Relaxed structures from a DFT study of interstitial Mn in ZrSiO4 (I41/amd)

They can include metastable forms and reference structures, such as a clean host or a free molecule. Learned potentials proposed many of the starting structures, and made any amorphous part.

A periodic cell (MnO64Si16Zr16, charge +4, atomic moments summing to 2.9 μB), relaxed in r2SCAN:
97
Lattice="6.6226 -6.6226 5.988 6.6226 6.6226 5.988 -6.6226 -6.6226 5.988" pbc="T T T"
Mn 1.654 0.143 1.503
O -1.189 -1.711 2.644
O 1.269 -1.366 2.632
Si -0.002 -1.582 3.744
Zr 3.424 1.688 3.799
O 3.337 -2.893 4.201
O 3.363 -0.45 4.151
O 0.109 -2.84 4.748
O -0.023 -0.372 4.813
Zr 0.03 -4.953 5.215
Si 3.322 -1.642 5.266
O -2.117 -4.89 5.558
O 2.082 1.646 5.574
O 2.08 -4.977 5.687
O 4.498 -5.001 5.668
O 4.539 1.688 5.666
O -4.644 -5.202 6.127
O 2.094 -1.639 6.319
O 4.541 -1.646 6.328
Zr 6.406 4.791 6.637
Zr 0.008 -1.654 6.743
Si 3.276 1.661 6.693
Si 3.289 -4.963 6.767
Si -3.137 -4.878 6.754
Zr 6.619 -1.639 6.758
O -0.048 -6.18 7.143
O -0.013 -3.746 7.139
O 6.455 -3.749 7.117
O 6.63 0.427 7.149
O 6.456 -6.231 7.202
O 6.706 2.856 7.157
O -3.149 -6.231 7.779
O 3.354 -6.181 7.838
O 3.32 -3.746 7.843
O 3.287 0.451 7.774
O 3.273 2.883 7.768
O -3.148 -3.75 7.865
Si 0.017 -4.963 8.214
Si 6.444 -4.878 8.228
Zr 3.3 -1.654 8.239
Si 6.656 1.626 8.225
Zr -3.1 -8.455 8.345
Zr 3.287 -8.259 8.258
O -1.143 -8.312 8.685
O 1.252 -8.244 8.655
O 5.379 -1.675 8.687
O 7.825 -1.696 8.652
O -1.234 -1.647 8.653
O 1.213 -1.638 8.663
O 7.952 -5.202 8.854
O -1.192 -5 9.313
O 1.227 -4.977 9.295
O 7.851 1.622 9.318
O 5.421 1.677 9.261
O 5.424 -4.891 9.424
Zr 3.375 1.669 9.6
Si 6.612 -1.672 9.739
Si -0.015 -1.642 9.716
Si 0.081 -8.285 9.759
Zr 3.277 -4.953 9.767
Zr 9.904 1.602 9.762
O 3.258 -9.529 10.162
O 3.335 -7.066 10.164
O 9.872 -2.89 10.159
O 3.197 -2.84 10.233
O 3.331 -0.371 10.17
O 9.904 -0.45 10.151
O 0.057 -9.512 10.81
O 0.025 -7.072 10.818
O -0.029 -2.893 10.78
O 6.672 -2.907 10.807
O -0.056 -0.45 10.83
O 6.596 -0.444 10.807
Zr -0.117 -11.557 11.183
Si 3.317 -8.294 11.231
Zr 0.025 -5.02 11.208
Si 9.848 -1.663 11.211
Si 3.308 -1.582 11.238
Zr 6.554 -4.953 11.37
O 2.079 -5 11.652
O 4.508 -4.944 11.709
O 2.105 -8.318 12.318
O 4.551 -8.298 12.283
O 4.496 -1.711 12.338
O 11.073 -1.689 12.284
O 8.678 -1.622 12.315
O 2.038 -1.365 12.35
Si 3.273 -4.996 12.744
Zr 6.643 -1.636 12.711
O 6.642 -6.171 13.196
O 6.657 -3.74 13.203
O 3.301 -6.196 13.82
O 3.223 -3.768 13.814
Zr 3.311 -8.262 14.212
Si 6.654 -4.961 14.277
O 5.39 -4.935 15.304
O 7.847 -4.978 15.396

A periodic cell (MnO64Si16Zr16, charge +2, atomic moments summing to 4.7 μB), relaxed in r2SCAN with forces of up to 0.47 eV/Å left:
97
Lattice="6.6226 -6.6226 5.988 6.6226 6.6226 5.988 -6.6226 -6.6226 5.988" pbc="T T T"
O -1.255 -1.656 2.628
O 1.181 -1.672 2.676
Si -0.058 -1.665 3.735
Zr 3.266 1.615 3.743
O 3.291 -2.858 4.154
O 3.278 -0.442 4.159
O -0.064 -2.888 4.804
O -0.059 -0.453 4.813
Si 3.28 -1.643 5.24
Zr -0.057 -4.984 5.252
O -2.105 -4.995 5.659
O 4.49 -5.004 5.653
O -4.508 -4.945 5.674
O 2.046 -4.913 5.652
O 4.482 1.648 5.66
O 2.038 1.657 5.674
O 2.053 -1.665 6.285
O 4.498 -1.66 6.31
Si -3.291 -4.973 6.749
Si 3.247 -4.968 6.742
Zr -0.024 -1.663 6.705
Si 3.265 1.649 6.736
Zr 6.576 -1.631 6.755
Zr 6.658 4.911 6.777
O 6.571 -6.185 7.105
O -0.027 -6.195 7.164
O -0.079 -3.746 7.168
O 6.616 -3.748 7.175
O 6.568 0.43 7.165
O 6.55 2.865 7.167
O -3.336 -6.196 7.803
O 3.245 -6.215 7.777
O -3.312 -3.754 7.807
O 3.306 -3.757 7.804
O 3.254 0.43 7.81
O 3.31 2.877 7.803
Zr -3.34 -8.261 8.222
Si -0.04 -4.974 8.236
Si 6.579 -4.997 8.232
Zr 3.3 -1.665 8.219
Si 6.535 1.645 8.227
Zr 3.252 -8.291 8.276
O 1.217 -1.771 8.583
O 7.788 -1.67 8.646
O -1.266 -8.27 8.669
O 1.177 -8.278 8.687
O 5.365 -1.657 8.664
O -1.266 -1.587 8.814
O -1.258 -4.976 9.311
O 1.187 -4.967 9.299
O 5.357 -4.992 9.294
O 7.801 -5.016 9.296
O 5.342 1.625 9.311
O 7.756 1.67 9.296
Si -0.046 -8.248 9.736
Zr 3.274 -4.976 9.74
Si 0.093 -1.76 9.71
Si 6.58 -1.671 9.741
Zr 3.292 1.643 9.713
Zr 9.749 1.784 9.672
O 9.803 -2.932 10.123
O 3.296 -9.507 10.168
O 3.286 -7.073 10.158
O 3.274 -2.888 10.156
O 9.663 -0.494 10.196
O 3.247 -0.446 10.152
Mn 11.542 -0.123 10.666
O -0.059 -9.466 10.815
O -0.045 -7.05 10.817
O 0.024 -2.909 10.83
O 6.58 -2.896 10.805
O 0.223 -0.48 10.767
O 6.604 -0.452 10.813
Si 3.286 -8.285 11.239
Zr -0.045 -4.992 11.223
Zr 6.574 -4.984 11.233
Si 9.724 -1.796 11.24
Si 3.275 -1.667 11.221
Zr 0.148 -11.429 11.273
O 2.044 -4.992 11.661
O 4.488 -4.998 11.66
O 11.093 -1.617 12.153
O 2.051 -8.294 12.299
O 4.488 -8.277 12.34
O 2.074 -1.681 12.323
O 4.489 -1.653 12.297
O 8.621 -1.78 12.379
Si 3.267 -4.992 12.724
Zr 6.541 -1.675 12.744
O 6.612 -6.217 13.176
O 6.512 -3.766 13.179
O 3.25 -6.184 13.838
O 3.257 -3.75 13.788
Zr 3.228 -8.313 14.194
Si 6.577 -4.991 14.235
O 5.356 -5.074 15.342
O 7.804 -4.899 15.304

A periodic cell (MnO64Si16Zr16, charge +1, atomic moments summing to 3.8 μB), relaxed in r2SCAN with forces of up to 0.26 eV/Å left:
97
Lattice="6.6226 -6.6226 5.988 6.6226 6.6226 5.988 -6.6226 -6.6226 5.988" pbc="T T T"
O 1.226 -1.652 2.667
O -1.213 -1.628 2.666
Si 0.008 -1.652 3.74
Zr 3.319 1.666 3.73
O 3.316 -2.866 4.176
O 3.333 -0.428 4.159
O 0.006 -2.878 4.805
O 0.005 -0.435 4.815
Zr 0.022 -4.963 5.233
Si 3.316 -1.643 5.234
O 4.475 1.665 5.649
O 2.112 -4.976 5.659
O 4.55 -4.966 5.669
O -4.506 -4.949 5.654
O -2.063 -4.948 5.666
O 2.072 1.653 5.658
O 4.517 -1.669 6.331
O 2.102 -1.632 6.307
Si -3.29 -4.951 6.73
Si 3.327 -4.97 6.734
Zr 0.045 -1.649 6.744
Si 3.278 1.663 6.733
Zr 6.638 4.985 6.735
Zr 6.551 -1.716 6.77
O 6.696 0.439 7.111
O 0.009 -6.188 7.174
O 6.652 -6.187 7.155
O 6.644 -3.757 7.164
O 0.08 -3.743 7.17
O 6.566 2.897 7.18
O -3.288 -6.169 7.803
O 3.327 -6.173 7.831
O -3.315 -3.727 7.801
O 3.323 -3.736 7.797
O 3.311 0.442 7.799
O 3.299 2.884 7.793
Zr 3.335 -8.287 8.205
Zr -3.315 -8.25 8.223
Si 0.032 -4.963 8.24
Si 6.66 -4.978 8.228
Zr 3.314 -1.632 8.227
Si 6.646 1.649 8.218
O -1.233 -8.335 8.604
O 7.854 -1.643 8.625
O 1.232 -8.247 8.722
O -1.203 -1.622 8.663
O 1.239 -1.625 8.656
O 5.416 -1.643 8.66
O 1.246 -5.017 9.344
O 5.44 -4.959 9.292
O 7.869 -4.972 9.301
O -1.218 -4.884 9.276
O 5.424 1.603 9.288
O 7.871 1.672 9.283
Si -0.065 -8.33 9.703
Zr 3.4 -4.867 9.688
Si 0.018 -1.598 9.723
Si 6.652 -1.645 9.723
Zr 3.332 1.635 9.714
Zr 9.954 1.673 9.736
O 3.403 -9.535 10.109
O 3.345 -2.833 10.125
O 3.317 -0.421 10.149
O 9.942 -0.424 10.139
O 3.421 -7.078 10.21
O 9.933 -2.858 10.152
O -0.017 -9.504 10.813
O -0.22 -7.081 10.756
O 6.651 -2.869 10.787
O 0.021 -2.795 10.805
O 0.025 -0.391 10.798
O 6.658 -0.431 10.798
Zr 0.023 -11.592 11.219
Si 3.452 -8.392 11.22
Mn 1.655 -6.603 11.209
Zr 6.647 -4.965 11.225
Zr -0.111 -4.828 11.22
Si 3.325 -1.633 11.223
Si 9.941 -1.637 11.222
O 4.561 -4.923 11.631
O 2.137 -4.732 11.689
O 2.137 -8.356 12.232
O 4.59 -8.341 12.335
O 2.107 -1.649 12.296
O 4.55 -1.637 12.277
O 8.729 -1.637 12.307
O 11.161 -1.633 12.293
Si 3.386 -4.879 12.742
Zr 6.628 -1.65 12.707
O 6.628 -6.178 13.146
O 6.648 -3.735 13.145
O 3.309 -6.173 13.724
O 3.391 -3.709 13.84
Zr 3.346 -8.272 14.242
Si 6.639 -4.957 14.216
O 5.417 -4.963 15.288
O 7.86 -4.95 15.286

A periodic cell (MnO64Si16Zr16, charge +1, atomic moments summing to 3.8 μB), relaxed in r2SCAN with forces of up to 0.26 eV/Å left:
97
Lattice="6.6226 -6.6226 5.988 6.6226 6.6226 5.988 -6.6226 -6.6226 5.988" pbc="T T T"
O -1.227 -1.662 2.67
O 1.215 -1.666 2.66
Si -0.002 -1.658 3.735
Zr 3.315 1.651 3.744
O 3.324 -2.835 4.169
O 3.301 -0.415 4.161
O 0.01 -2.874 4.817
O 0.002 -0.44 4.807
Si 3.303 -1.619 5.237
Zr -0.016 -4.946 5.259
O 2.1 -4.968 5.632
O -4.531 -4.984 5.663
O -2.089 -4.991 5.667
O 4.54 -4.958 5.67
O 4.549 1.632 5.665
O 2.101 1.661 5.661
O 2.089 -1.638 6.305
O 4.526 -1.635 6.3
Si -3.311 -5.013 6.729
Si 3.303 -4.964 6.73
Zr 6.575 -1.733 6.695
Zr 0.012 -1.65 6.726
Si 3.321 1.662 6.731
Zr 6.623 5.001 6.718
O 0.01 -6.185 7.136
O 6.605 -3.774 7.129
O 6.538 2.923 7.104
O 6.635 -6.189 7.156
O 0.017 -3.752 7.156
O 6.617 0.464 7.243
O -3.319 -6.218 7.804
O 3.3 -6.181 7.802
O -3.308 -3.813 7.809
O 3.298 -3.74 7.795
O 3.325 0.447 7.81
O 3.322 2.889 7.796
Zr -3.314 -8.266 8.222
Zr 3.312 -8.271 8.233
Si 0.01 -4.975 8.225
Si 6.627 -4.974 8.229
Zr 3.299 -1.647 8.228
Si 6.515 1.791 8.226
Mn 8.271 -0.022 8.533
O -1.154 -1.657 8.643
O 5.382 -1.694 8.632
O -1.218 -8.261 8.663
O 1.22 -8.256 8.655
O 7.797 -1.932 8.693
O 1.253 -1.642 8.65
O -1.21 -4.979 9.296
O 1.225 -4.977 9.305
O 5.405 -4.967 9.288
O 7.842 -4.959 9.304
O 5.365 1.723 9.333
O 7.814 1.832 9.258
Si 0.005 -8.261 9.729
Zr 3.323 -4.962 9.719
Si 6.546 -1.759 9.748
Si 0.046 -1.651 9.724
Zr 3.284 1.662 9.735
Zr 10.03 1.751 9.762
O 9.898 -0.427 10.117
O 3.26 -9.492 10.164
O 3.314 -7.046 10.163
O 3.315 -2.875 10.152
O 9.998 -2.887 10.171
O 3.323 -0.434 10.15
O 6.666 -0.442 10.707
O 0.007 -9.495 10.793
O 0.005 -7.058 10.827
O 0.028 -2.872 10.783
O 0.016 -0.431 10.793
O 6.544 -2.908 10.86
Zr 0.017 -11.601 11.223
Si 3.296 -8.269 11.232
Zr 6.637 -4.991 11.231
Zr 0.003 -4.948 11.197
Si 3.316 -1.653 11.223
Si 9.933 -1.646 11.215
O 4.554 -4.935 11.617
O 2.095 -4.962 11.691
O 4.547 -8.335 12.269
O 2.086 -8.231 12.334
O 2.094 -1.662 12.292
O 8.706 -1.655 12.281
O 4.54 -1.635 12.293
O 11.153 -1.599 12.282
Si 3.367 -4.92 12.701
Zr 6.622 -1.665 12.737
O 6.621 -6.186 13.146
O 6.64 -3.743 13.163
O 3.46 -6.165 13.761
O 3.353 -3.729 13.799
Zr 3.436 -8.394 14.198
Si 6.641 -4.968 14.217
O 7.853 -4.978 15.291
O 5.439 -4.947 15.31

A periodic cell (MnO64Si16Zr16, atomic moments summing to 2.9 μB), relaxed in r2SCAN with forces of up to 0.18 eV/Å left:
97
Lattice="6.6226 -6.6226 5.988 6.6226 6.6226 5.988 -6.6226 -6.6226 5.988" pbc="T T T"
O -1.183 -1.688 2.64
O 1.241 -1.656 2.668
Si 0.02 -1.67 3.734
Zr 3.333 1.64 3.746
O 3.331 -2.895 4.175
O 3.333 -0.459 4.156
O 0.019 -2.896 4.79
O 0.015 -0.459 4.814
Zr 0.017 -4.975 5.228
Si 3.329 -1.669 5.235
O -4.509 -4.978 5.661
O -2.069 -4.968 5.662
O 2.105 -4.989 5.665
O 4.552 -5.001 5.653
O 2.077 1.636 5.665
O 4.486 1.635 5.66
O 2.108 -1.662 6.301
O 4.534 -1.68 6.327
Si -3.29 -4.973 6.733
Si 3.333 -4.988 6.727
Zr 0.04 -1.662 6.734
Zr 6.606 -1.684 6.734
Si 3.29 1.64 6.736
Zr 6.648 4.957 6.73
O 6.663 -6.203 7.149
O 0.008 -3.748 7.126
O 6.652 0.415 7.148
O -0.009 -6.196 7.172
O 6.669 -3.759 7.161
O 6.634 2.878 7.193
O -3.274 -6.198 7.796
O 3.336 -6.206 7.804
O -3.319 -3.747 7.799
O 3.367 -3.738 7.76
O 3.308 0.425 7.809
O 3.308 2.866 7.8
Zr -3.319 -8.283 8.219
Zr 3.372 -8.303 8.228
Si 6.694 -4.987 8.222
Si -0.02 -4.945 8.213
Zr 3.324 -1.66 8.226
Si 6.648 1.63 8.229
O -1.242 -8.401 8.583
O 1.233 -1.65 8.645
O 5.431 -1.664 8.649
O 7.861 -1.661 8.628
O 1.215 -8.249 8.742
O -1.201 -1.656 8.675
O 5.503 -4.992 9.303
O 7.909 -4.994 9.288
O -1.238 -4.922 9.278
O 1.217 -4.877 9.258
O 5.424 1.622 9.295
O 7.867 1.628 9.3
Si -0.107 -8.394 9.709
Zr 3.422 -4.892 9.692
Si 6.655 -1.663 9.717
Si 0.024 -1.643 9.729
Zr 3.329 1.634 9.722
Zr 9.956 1.647 9.729
O 3.354 -9.548 10.14
O 3.313 -2.814 10.122
O 3.618 -7.133 10.2
O 9.931 -2.879 10.158
O 3.323 -0.412 10.152
O 9.943 -0.446 10.153
Mn 1.667 -6.569 10.374
O -0.016 -9.563 10.809
O -0.264 -7.147 10.751
O 6.664 -2.879 10.791
O 0.029 -2.827 10.824
O 0.026 -0.423 10.793
O 6.652 -0.448 10.793
Zr 0.024 -11.621 11.227
Si 3.438 -8.376 11.242
Zr 6.651 -4.982 11.21
Si 9.939 -1.662 11.23
Si 3.324 -1.631 11.215
Zr -0.051 -4.908 11.253
O 2.149 -4.926 11.661
O 4.603 -4.91 11.679
O 2.123 -8.242 12.211
O 4.55 -1.654 12.269
O 8.734 -1.655 12.323
O 11.164 -1.667 12.297
O 2.114 -1.644 12.298
O 4.582 -8.394 12.362
Si 3.37 -4.955 12.725
Zr 6.632 -1.664 12.7
O 6.636 -6.197 13.147
O 6.682 -3.745 13.15
O 3.363 -6.198 13.776
O 3.322 -3.752 13.81
Zr 3.338 -8.289 14.233
Si 6.646 -4.973 14.211
O 5.42 -4.972 15.276
O 7.859 -4.979 15.29

A periodic cell (MnO64Si16Zr16, charge -2, atomic moments summing to 1.1 μB), relaxed in r2SCAN with forces of up to 0.17 eV/Å left:
97
Lattice="6.6226 -6.6226 5.988 6.6226 6.6226 5.988 -6.6226 -6.6226 5.988" pbc="T T T"
O -1.247 -1.651 2.71
O 1.206 -1.622 2.656
Si 0.01 -1.632 3.742
Zr 3.312 1.623 3.752
O 2.95 -2.916 4.189
O 3.262 -0.401 4.227
O 0.012 -2.849 4.826
O 0.021 -0.416 4.831
Zr 0.03 -4.927 5.233
Si 3.427 -1.662 5.258
O -4.477 -4.982 5.686
O -2.051 -4.992 5.711
O 2.112 -4.98 5.656
O 4.544 -4.952 5.689
O 4.525 1.638 5.69
O 2.082 1.676 5.705
O 2.152 -1.647 6.344
O 4.535 -1.523 6.497
Si 3.302 -4.974 6.748
Zr 6.664 -1.655 6.747
Zr 0.061 -1.621 6.738
Si -3.28 -4.994 6.774
Si 3.306 1.659 6.763
Zr 6.657 4.957 6.772
O 0.197 -6.059 7.066
O 6.624 -6.189 7.203
O 0.005 -3.68 7.186
O 6.619 -3.747 7.226
O 6.621 0.433 7.179
O 6.595 2.864 7.165
O -3.352 -6.192 7.847
O 3.311 -6.196 7.819
O -3.288 -3.751 7.822
O 3.308 -3.758 7.82
O 3.312 2.883 7.829
O 3.289 0.462 7.86
Si 0.027 -4.934 8.223
Si 6.583 1.655 8.238
Zr 3.234 -8.293 8.275
Si 6.624 -4.975 8.275
Zr 3.328 -1.644 8.268
Zr -3.156 -8.343 8.362
O -1.14 -7.587 8.394
O 1.117 -8.342 8.685
O 5.419 -1.667 8.719
O 7.865 -1.651 8.677
O -1.206 -1.634 8.676
O 1.228 -1.643 8.677
O 1.229 -4.959 9.313
O 5.398 -4.981 9.335
O 7.839 -4.955 9.345
O -1.208 -4.947 9.284
O 7.787 1.642 9.308
O 5.368 1.663 9.312
Si -0.292 -8.273 9.68
Zr 3.31 -4.973 9.743
Zr 9.882 1.615 9.694
Si 0.009 -1.667 9.753
Si 6.65 -1.656 9.755
Zr 3.305 1.647 9.766
O 3.32 -9.509 10.189
O 3.284 -7.07 10.171
O 3.299 -2.897 10.16
O 9.95 -2.905 10.184
O 3.325 -0.451 10.197
O 9.941 -0.48 10.17
Mn -1.709 -9.83 10.419
O -0.016 -7.063 10.826
O -0.007 -2.904 10.797
O 6.669 -2.879 10.812
O 0.031 -0.465 10.837
O 6.644 -0.421 10.807
O 0.205 -9.512 10.912
Zr -0.008 -5.011 11.222
Zr 0.058 -11.611 11.29
Si 3.328 -8.284 11.252
Zr 6.623 -4.942 11.262
Si 3.307 -1.693 11.258
Si 9.957 -1.682 11.255
O 2.084 -4.989 11.653
O 4.525 -4.995 11.656
O 2.136 -8.276 12.346
O 4.569 -8.272 12.299
O 2.081 -1.699 12.295
O 4.554 -1.744 12.277
O 8.733 -1.661 12.326
O 11.167 -1.668 12.328
Si 3.303 -4.995 12.722
Zr 6.629 -1.565 12.738
O 6.638 -6.159 13.168
O 6.58 -3.717 13.169
O 3.297 -6.226 13.777
O 3.3 -3.787 13.786
Zr 3.342 -8.294 14.241
Si 6.633 -4.932 14.241
O 5.411 -5.017 15.315
O 7.854 -4.959 15.306

A periodic cell (MnO64Si16Zr16, charge -1, atomic moments summing to 2 μB), relaxed in r2SCAN with forces of up to 0.22 eV/Å left:
97
Lattice="6.6226 -6.6226 5.988 6.6226 6.6226 5.988 -6.6226 -6.6226 5.988" pbc="T T T"
O -1.158 -1.677 2.625
O 1.28 -1.663 2.679
Si 0.037 -1.669 3.722
Zr 3.341 1.641 3.742
O 3.356 -2.885 4.169
O 3.339 -0.449 4.174
O 0.001 -2.887 4.798
O 0.014 -0.45 4.795
Zr 0.017 -4.98 5.239
Si 3.317 -1.669 5.246
O 2.11 -4.957 5.645
O -4.505 -4.958 5.669
O -2.066 -4.983 5.666
O 4.55 -4.986 5.654
O 2.076 1.645 5.666
O 4.498 1.648 5.658
O 2.073 -1.666 6.289
O 4.507 -1.681 6.347
Si -3.282 -4.985 6.738
Si 3.326 -4.972 6.716
Zr -0.046 -1.663 6.706
Si 3.296 1.639 6.731
Zr 6.673 4.974 6.726
Zr 6.6 -1.676 6.765
O 6.671 -6.193 7.149
O 0.007 -3.751 7.146
O 0.047 -6.196 7.165
O 6.624 -3.759 7.164
O 6.669 0.433 7.186
O 6.63 2.886 7.183
O -3.284 -6.215 7.801
O 3.3 -6.195 7.776
O -3.247 -3.795 7.838
O 3.341 -3.742 7.776
O 3.304 0.424 7.803
O 3.356 2.857 7.789
Zr 3.367 -8.306 8.183
Si 0.008 -4.969 8.223
Si 6.675 -4.98 8.222
Zr 3.304 -1.655 8.23
Si 6.648 1.656 8.243
Zr -3.215 -8.287 8.251
O 1.259 -8.569 8.464
O -1.203 -1.656 8.633
O 1.232 -1.662 8.647
O -1.108 -8.255 8.675
O 5.411 -1.654 8.66
O 7.855 -1.643 8.699
O -1.204 -4.957 9.295
O 5.471 -4.978 9.295
O 7.893 -4.976 9.29
O 1.24 -4.926 9.29
O 5.424 1.638 9.306
O 7.867 1.668 9.311
Si 0.198 -8.286 9.738
Zr 3.388 -4.912 9.689
Si 6.626 -1.654 9.74
Si 0.012 -1.633 9.712
Zr 9.959 1.645 9.716
Zr 3.33 1.665 9.722
O 3.367 -9.529 10.123
O 3.57 -7.058 10.084
O 9.975 -2.884 10.145
O 3.356 -2.833 10.142
O 9.986 -0.433 10.135
O 3.329 -0.415 10.166
Mn 1.668 -6.683 10.482
O -0.008 -9.518 10.814
O 6.625 -2.887 10.792
O -0.006 -2.83 10.802
O 0.025 -0.411 10.777
O 6.617 -0.433 10.804
O -0.237 -7.05 10.884
Zr 0.02 -11.568 11.216
Si 3.185 -8.307 11.202
Zr 6.627 -4.984 11.215
Si 9.977 -1.653 11.2
Si 3.342 -1.636 11.233
Zr -0.045 -4.907 11.259
O 4.549 -4.957 11.645
O 2.104 -4.927 11.66
O 8.746 -1.642 12.237
O 4.474 -8.273 12.269
O 2.122 -1.661 12.297
O 4.557 -1.656 12.312
O 11.189 -1.654 12.283
O 2.098 -8.522 12.455
Si 3.342 -4.964 12.722
Zr 6.657 -1.696 12.719
O 6.633 -6.219 13.144
O 6.584 -3.801 13.098
O 3.308 -6.194 13.776
O 3.346 -3.749 13.799
Zr 3.322 -8.311 14.209
Si 6.631 -4.986 14.203
O 5.417 -4.981 15.278
O 7.858 -4.959 15.268

A periodic cell (MnO64Si16Zr16, charge +1, atomic moments summing to 3.8 μB), relaxed in r2SCAN with forces of up to 0.26 eV/Å left:
97
Lattice="6.6226 -6.6226 5.988 6.6226 6.6226 5.988 -6.6226 -6.6226 5.988" pbc="T T T"
O -1.233 -1.714 2.69
O 1.227 -1.643 2.666
Si -0.005 -1.662 3.75
Zr 3.348 1.681 3.777
O 3.308 -0.437 4.149
O 3.327 -2.881 4.191
O 0.038 -2.876 4.819
O -0.016 -0.427 4.803
Zr 0.03 -4.965 5.231
Si 3.31 -1.642 5.247
O -2.049 -4.868 5.612
O 4.504 -4.946 5.645
O 2.088 1.652 5.643
O 2.087 -4.974 5.674
O 4.523 1.651 5.674
O -4.513 -5.016 5.78
O 2.089 -1.642 6.315
O 4.533 -1.633 6.313
Si 3.303 -4.964 6.745
Si -3.178 -4.865 6.737
Zr 0 -1.652 6.749
Zr 6.624 -1.635 6.741
Si 3.294 1.652 6.739
Zr 6.507 4.857 6.719
O 6.581 -3.712 7.15
O -0.014 -6.178 7.165
O 6.332 -6.129 7.197
O -0.006 -3.739 7.175
O 6.63 0.416 7.165
O 6.62 2.824 7.156
Mn -4.988 -6.596 7.308
O 3.318 -6.18 7.82
O -3.077 -6.147 7.784
O -3.261 -3.71 7.843
O 3.308 -3.743 7.808
O 3.292 0.437 7.816
O 3.289 2.872 7.811
Zr 3.303 -8.276 8.246
Si -0.002 -4.962 8.24
Zr 3.31 -1.66 8.233
Si 6.623 1.624 8.241
Zr -3.207 -8.376 8.275
Si 6.498 -4.874 8.258
O -1.171 -8.289 8.671
O 1.244 -8.264 8.667
O 5.397 -1.658 8.67
O 7.838 -1.656 8.664
O -1.221 -1.617 8.675
O 1.223 -1.647 8.676
O 7.831 -5.035 9.198
O -1.213 -4.961 9.329
O 1.216 -4.969 9.311
O 5.399 1.637 9.295
O 7.843 1.646 9.309
O 5.363 -4.868 9.381
Si 0.04 -8.271 9.743
Si 6.62 -1.657 9.738
Si 0.001 -1.638 9.743
Zr 9.922 1.645 9.739
Zr 3.322 1.655 9.714
Zr 3.282 -4.972 9.751
O 3.306 -2.885 10.146
O 3.281 -9.512 10.172
O 3.32 -7.062 10.165
O 9.9 -2.873 10.167
O 3.326 -0.432 10.193
O 9.915 -0.433 10.166
O 0.022 -9.494 10.806
O 0.015 -7.053 10.809
O -0.043 -2.885 10.788
O 6.65 -2.886 10.803
O 0.02 -0.431 10.843
O 6.609 -0.437 10.811
Zr -0.068 -11.552 11.204
Si 3.313 -8.283 11.236
Zr 0.003 -4.974 11.229
Si 3.337 -1.686 11.225
Si 9.885 -1.652 11.231
Zr 6.604 -4.969 11.26
O 2.087 -4.968 11.664
O 4.529 -4.978 11.681
O 2.096 -8.284 12.311
O 4.538 -8.286 12.302
O 2.096 -1.726 12.292
O 4.545 -1.704 12.306
O 11.088 -1.664 12.308
O 8.68 -1.641 12.308
Si 3.306 -4.986 12.735
Zr 6.631 -1.652 12.73
O 6.64 -6.183 13.16
O 6.64 -3.747 13.166
O 3.297 -6.198 13.808
O 3.318 -3.784 13.824
Zr 3.313 -8.25 14.234
Si 6.636 -4.968 14.235
O 5.403 -4.968 15.298
O 7.839 -4.969 15.334

A periodic cell (MnO64Si16Zr16, charge -1, atomic moments summing to 2 μB), relaxed in r2SCAN with forces of up to 0.22 eV/Å left:
97
Lattice="6.6226 -6.6226 5.988 6.6226 6.6226 5.988 -6.6226 -6.6226 5.988" pbc="T T T"
Mn 1.645 0.053 1.495
O -1.227 -1.671 2.677
O 1.217 -1.707 2.685
Si -0.016 -1.663 3.751
Zr 3.344 1.676 3.794
O 3.32 -2.888 4.198
O 3.277 -0.437 4.199
O -0.02 -2.88 4.828
O 0.028 -0.436 4.808
Zr -0.068 -4.965 5.268
Si 3.303 -1.659 5.259
O -4.547 -4.725 5.508
O 4.483 -4.953 5.626
O -2.172 -4.986 5.694
O 2.051 -4.962 5.685
O 2.1 1.637 5.725
O 4.545 1.643 5.68
O 2.087 -1.678 6.33
O 4.529 -1.644 6.321
Si 3.295 -4.962 6.729
Zr 6.621 -1.686 6.746
Zr -0.006 -1.649 6.735
Zr 6.555 4.899 6.704
Si -3.461 -4.947 6.762
Si 3.331 1.644 6.762
O 6.365 -6.203 7.078
O 6.59 -3.735 7.147
O -0.005 -6.181 7.179
O -0.025 -3.744 7.176
O 6.63 0.402 7.185
O 6.591 2.822 7.161
O 3.312 -6.183 7.8
O -3.276 -3.726 7.841
O 3.337 -3.747 7.806
O 3.337 0.425 7.827
O 3.332 2.875 7.817
O -3.076 -6.196 7.881
Zr 3.318 -8.272 8.236
Si 6.799 -4.966 8.224
Zr 3.313 -1.654 8.244
Zr -3.259 -8.344 8.272
Si 0.014 -4.962 8.252
Si 6.612 1.624 8.25
O -1.175 -8.273 8.667
O 1.248 -8.281 8.673
O 1.221 -1.682 8.651
O 7.835 -1.676 8.683
O -1.221 -1.643 8.657
O 5.395 -1.645 8.672
O -1.18 -4.959 9.35
O 1.258 -4.964 9.295
O 5.494 -5.001 9.286
O 5.396 1.643 9.328
O 7.832 1.657 9.316
O 7.859 -4.681 9.498
Si 0.029 -8.275 9.74
Zr 3.388 -4.968 9.712
Si 0.003 -1.664 9.72
Si 6.609 -1.646 9.748
Zr 9.904 1.646 9.728
Zr 3.297 1.681 9.744
O 3.358 -9.46 10.125
O 3.312 -7.038 10.162
O 3.329 -2.881 10.151
O 9.96 -2.865 10.172
O 3.282 -0.437 10.175
O 9.901 -0.433 10.159
O -0.027 -9.494 10.798
O 0.028 -7.06 10.812
O -0.019 -2.894 10.78
O 0.029 -0.441 10.777
O 6.615 -0.413 10.807
O 6.557 -2.83 10.852
Zr -0.043 -11.577 11.196
Si 3.318 -8.269 11.224
Zr 0.028 -4.981 11.237
Zr 6.633 -4.938 11.23
Si 3.319 -1.667 11.229
Si 9.896 -1.648 11.232
O 4.534 -4.978 11.64
O 2.1 -4.965 11.652
O 2.094 -8.3 12.292
O 4.535 -8.268 12.295
O 2.081 -1.707 12.291
O 4.527 -1.669 12.306
O 8.677 -1.658 12.297
O 11.098 -1.654 12.305
Si 3.319 -4.995 12.718
Zr 6.605 -1.649 12.737
O 6.599 -6.197 13.147
O 6.601 -3.745 13.158
O 3.301 -6.217 13.784
O 3.337 -3.797 13.807
Zr 3.309 -8.296 14.224
Si 6.603 -4.978 14.211
O 5.387 -4.98 15.29
O 7.833 -4.984 15.251
